Simulation summary

WO<sub>3</sub> (tungsten trioxide) (space group P-42<sub>1</sub>m, no. 113)
functional: revPBE
volume: 14.5 Å³ per atom
experimental value: WO3 (P21/c): volume = 13.24 Å³/atom (diffraction)

hexagonal gadolinium oxide (space group P-3m1, no. 164), +1% equibiaxial strain in (0001)
functional: rigid-ion Morse (force field)
volume: 15.0 Å³ per atom
experimental value: unstrained Gd2O3 (Ia-3): volume = 15.70 Å³/atom (diffraction)

In3GaP2As2 (space group Cm)
functional: PET-MAD-S 1.6 (machine-learned potential)
volume: 25.6 Å³ per atom

TaAs<sub>2</sub> (tantalum diarsenide) (space group I4/mmm, no. 139)
functional: DFT (PBEsol)
volume: 16.4 Å³ per atom

VTiHfN<sub>3</sub> (space group P3m1, no. 156)
functional: DFT (PBE)
volume: 10.1 Å³ per atom

AgCo (space group P6<sub>3</sub>/mmc, no. 194), FM state
functional: DFT (PBE)
volume: 14.6 Å³ per atom

Hf5NbN6 (space group P-3m1), +1% biaxial strain in the (0001) plane
functional: DFT (PBE)
volume: 11.6 Å³ per atom

ZnCdMg<sub>2</sub>O<sub>4</sub> (space group P3m1, no. 156), P3m1 ordering, 30% unlike pairs
functional: SevenNet-0 (machine-learned potential)
volume: 13.4 Å³ per atom

Si<sub>7</sub>C (space group P3m1, no. 156), uniaxial [11-20] strain of +0.8%
functional: DFT (PBE)
volume: 18.0 Å³ per atom

Cd<sub>6</sub>Se<sub>5</sub>Te (space group R3, no. 146), uniaxial [0001] strain of +2%
functional: bond-order (force field)
volume: 28.7 Å³ per atom

AlWHfC (space group P-6m2, no. 187), at a pressure of 8 GPa
functional: DFT (PBEsol)
volume: 13.9 Å³ per atom

L12 Ru<sub>3</sub>Nb, at a pressure of 10 GPa
functional: MACE-MPA-0 (machine-learned potential)
volume: 14.5 Å³ per atom

ordered CdS₀.₂₅Se₀.₂₅Te₀.₅ (space group Pmm2, no. 25)
functional: PET-OMat-S (machine-learned potential)
volume: 25.6 Å³ per atom

Ga<sub>3</sub>InN<sub>4</sub> (space group P-6m2, no. 187)
functional: GFN1-xTB (tight binding)
volume: 13.7 Å³ per atom

VTiO<sub>4</sub> (space group I-4m2, no. 119), F<sub>222</sub> starting geometry
functional: DFT (PBE)
volume: 11.3 Å³ per atom

Mn2STe (space group R-3m), -1.2% uniaxial strain along [0001]
functional: PET-OMat-S (machine-learned potential)
volume: 19.0 Å³ per atom

GaInSe<sub>2</sub> (space group P-6m2, no. 187), -0.8% equibiaxial strain in (0001)
functional: PET-OMAD-S+D3(BJ) (machine-learned potential)
volume: 24.9 Å³ per atom

Pd<sub>2</sub>Si (palladium silicide) (space group Fm-3m, no. 225)
functional: MACE-MPA-0 (machine-learned potential)
volume: 15.7 Å³ per atom
experimental value: Pd2Si (P-62m): volume = 13.94 Å³/atom (diffraction)

Fe<sub>3</sub>CoB<sub>4</sub> (space group Pm, no. 6)
functional: MACE-MPA-0 (machine-learned potential)
volume: 7.8 Å³ per atom

AlAg<sub>6</sub>Sb (space group Pmm2, no. 25)
functional: PET-OMAD-S (machine-learned potential)
volume: 17.4 Å³ per atom

Nb<sub>2</sub>HfN<sub>3</sub> (space group P-3m1, no. 164), at a pressure of 7.5 GPa
functional: DFT (PBEsol)
volume: 10.5 Å³ per atom

PdCo (space group P-6m2, no. 187), uniaxial [0001] strain of +0.75%
functional: r2SCAN meta-GGA
volume: 13.2 Å³ per atom

SnSi<sub>3</sub>Ge<sub>4</sub> (space group I2<sub>1</sub>2<sub>1</sub>2<sub>1</sub>, no. 24)
functional: GFN1-xTB (tight binding)
volume: 24.1 Å³ per atom

Ni<sub>5</sub>Fe<sub>3</sub> (space group Pm, no. 6)
functional: EAM (force field)
volume: 11.2 Å³ per atom

Sr<sub>2</sub>RuO<sub>4</sub> (distrontium ruthenate) (space group Fmmm, no. 69)
functional: DFT (PBEsol)
remark: doubtful: it relaxed to a cell whose proportions differ from the given one's by over 8%
volume: 13.3 Å³ per atom
experimental value: Sr2RuO4 (I4/mmm): volume = 13.60 Å³/atom (diffraction)

HfTaC<sub>2</sub> (space group P4/mmm, no. 123)
functional: DFT (PBEsol)
volume: 11.5 Å³ per atom

GeSi2 (space group P-3m1)
functional: GFN1-xTB (tight binding)
volume: 22.7 Å³ per atom

rock salt cadmium selenide, uniaxial [111] strain of +1.2%
functional: PET-OMat-S (machine-learned potential)
volume: 23.9 Å³ per atom
experimental value: unstrained CdSe (P63mc): volume = 28.05 Å³/atom (diffraction)

stannite copper manganese tin selenide
functional: MACE-MPA-0 (machine-learned potential)
volume: 24.3 Å³ per atom

Mo<sub>6</sub>BaS<sub>8</sub> Chevrel phase, +1.6% equibiaxial strain in (0001)
functional: DFT (PBEsol)
volume: 19.4 Å³ per atom
experimental value: unstrained Mo6BaS8 (R-3): volume = 19.54 Å³/atom (177 K, diffraction)

Ta3NbO10 (space group Pm)
functional: PET-MAD-S 1.6 (machine-learned potential)
volume: 13.8 Å³ per atom

GaLiK<sub>4</sub>F<sub>8</sub> (space group C2/m, no. 12)
functional: DFT (PBE)
volume: 15.9 Å³ per atom